First-principles data

- ScInN2 (I4_1/amd, no. 141): r2SCAN volume 12.1 Å³ per atom
- SiSn (Amm2, no. 38): MS1 volume 27.1 Å³ per atom
- Cs2KCo3Se6 (C2/m, no. 12): PET-OMat-S (machine-learned potential) volume 23.6 Å³ per atom
- AgCuAl2O4 (P-6m2, no. 187), -1.2% biaxial strain in the (0001) plane: PBEsol volume 10.2 Å³ per atom
- Mo5Ru3 (Cmmm, no. 65): SCAN+rVV10 volume 14.8 Å³ per atom
- Sn7Se2Te5 (C2/m): LDA volume 29.1 Å³ per atom
- Lu2TiO5 (Cmcm, no. 63): PET-OMat-S (machine-learned potential) volume 14.0 Å³ per atom
- PdSe2I6 (P-1), at 4 GPa: rVV10 volume 31.3 Å³ per atom
- KAg3ZrSe4 (P-43m, no. 215), -0.8% uniaxial strain along [110]: r2SCAN volume 30.3 Å³ per atom
- Y3Zn2CdIn6 (C2/m): r2SCAN+D3(BJ)-ATM volume 22.6 Å³ per atom
- AgAu2Cu2 (C2/m): PET-OMAD-S (machine-learned potential) volume 14.8 Å³ per atom
- zincite (zinc oxide), +0.5% uniaxial strain along [1-100]: r2SCAN volume 11.8 Å³ per atom [expt.: unstrained ZnO (P63mc): volume 11.90 Å³/atom (293 K, diffraction)]
- Li2CdI4 (P-42m, no. 111), -1.2% biaxial strain in the (001) plane: PBEsol volume 35.1 Å³ per atom
- VGe (P2_13, no. 198): PET-OMAD-S (machine-learned potential) volume 13.9 Å³ per atom
- ScAuO2 (R-3m), +3% biaxial strain in the (0001) plane: PBEsol volume 14.1 Å³ per atom
- W2GaC (P6_3/mmc, no. 194), at 4.5 GPa: AM05 volume 12.7 Å³ per atom
- cadmium cyanamide (R-3m, no. 166): PBEsol volume 13.1 Å³ per atom [expt.: volume 13.10 Å³/atom (diffraction)]
- Si5C3 (R3m): r2SCAN volume 12.4 Å³ per atom
- KRb3Tl4S4 (P3m1, no. 156): PBEsol volume 32.7 Å³ per atom
- Fe3PdC (Pm-3m, no. 221): r2SCAN volume 11.6 Å³ per atom
- PbCd2SeTe2 (Cm): PBEsol volume 35.3 Å³ per atom
- selenium (C2/m, no. 12), at 2 GPa: PET-OMat-S+D3(BJ) (machine-learned potential) volume 24.4 Å³ per atom [expt.: Se (P21/c) at ambient pressure: volume 30.13 Å³/atom (diffraction)]
- Cs2SrZnBi2 (P-4m2): PBEsol volume 40.5 Å³ per atom
- K4SiGeP4 (I222, no. 23), +1% uniaxial strain along [001]: r2SCAN volume 28.0 Å³ per atom
- Ba2Cu3AgO4 (C2/m), +1% uniaxial strain along [010]: r2SCAN volume 17.1 Å³ per atom
- Sn2GeSi (Pmm2, no. 25), +0.75% biaxial strain in the (001) plane: AM05 volume 28.2 Å³ per atom
- LaScTa2O8 (C2, no. 5): PBEsol volume 12.2 Å³ per atom
- trititanium aluminide (I4/mmm, no. 139): MEAM (force field) volume 17.0 Å³ per atom [expt.: Ti3Al (P63/mmc): volume 16.72 Å³/atom (300 K, diffraction)]
- RbGaGeBr6 (P312, no. 149): LAK volume 35.3 Å³ per atom
- YbMn2Sb2 (P-3m1, no. 164): r2SCAN volume 25.6 Å³ per atom [expt.: volume 26.35 Å³/atom (diffraction)]
- GeSiO4 (Cmmm, no. 65), +0.8% biaxial strain in the (010) plane: MACE-MPA-0 (machine-learned potential) volume 9.0 Å³ per atom
- ScSnIO6 (P312, no. 149): r2SCAN volume 14.2 Å³ per atom